At the r²SCAN level, HfZr3Ti4Al6 [Imm2] shows a volume of 17.8 A^3/atom. At the GAM level, Ca4PoTe3 [Pm-3m, no. 221] shows a volume of 35.2 A^3/atom. At the r2SCAN+SOC level, Mg6IrPd2 [P-3m1, no. 164] shows a volume of 17.1 A^3/atom. At the Stillinger-Weber (force field) level, HgZn3S3Te [Cm, no. 8] shows a volume of 23.0 A^3/atom. At the SevenNet-l3i5 (machine-learned potential) level, β-TaNO [P21/c] shows a volume of 10.9 A^3/atom. Measurements on it find a volume of 10.76 Å³/atom (diffraction). At the GGA-PBEsol level, Hf2TaIr [P4/mmm, no. 123] shows a volume of 18.1 A^3/atom. At the PET-MAD-S 1.6 (machine-learned potential) level, NbV7W6 [Pm, no. 6] shows a volume of 14.9 A^3/atom. According to r²SCAN, Mn2ZnC [P6_3/mmc, no. 194] has a volume of 11.3 A^3/atom. According to optB88-vdW, NbSnSe4 [C2/m] has a volume of 25.8 A^3/atom. At the GGA-PBEsol level, MgTeO4 [F-43m, no. 216] shows a volume of 26.6 A^3/atom. According to HSE, BaMgS2 [Pnma] has a volume of 26.3 A^3/atom. According to GGA-PBEsol, alpha-PbO2-type GeO2 has a volume of 9.2 A^3/atom. When GeO2 (P42/mnm) is measured, the volume is 9.23 Å³/atom (diffraction). According to GGA-PBEsol, In4NAs2Sb [Cm] has a volume of 26.2 A^3/atom. According to GGA-PBEsol, RaSnF6 [R-3, no. 148] has a volume of 15.5 A^3/atom. According to r²SCAN, TiVO4 [P212121] has a volume of 10.5 A^3/atom. At the DFT-LDA level, KNaCa2Br6 [R3] shows a volume of 30.6 A^3/atom. At the r²SCAN level, Hf2Sb [I4/mmm, no. 139] shows a volume of 21.7 A^3/atom. According to GGA-PBEsol, Pd6AuIn8 [R-3, no. 148] has a volume of 19.4 A^3/atom. At the GGA-PBEsol level, In8Bi3P5 [C2, no. 5] shows a volume of 31.3 A^3/atom. According to r²SCAN, Hf2TeSe [Pc, no. 7] has a volume of 21.4 A^3/atom. At the r²SCAN level, YPdCd [P-62m, no. 189] shows a volume of 21.6 A^3/atom. According to GGA-PBEsol, Pb4SeS3 [Cmmm, no. 65] has a volume of 26.3 A^3/atom. At the GGA-PBEsol level, AuCu4Mg2Zn2 [Imm2] shows a volume of 13.9 A^3/atom. According to GGA-PBEsol, Ga4Al2PSb4As [P1, no. 1] has a volume of 26.1 A^3/atom.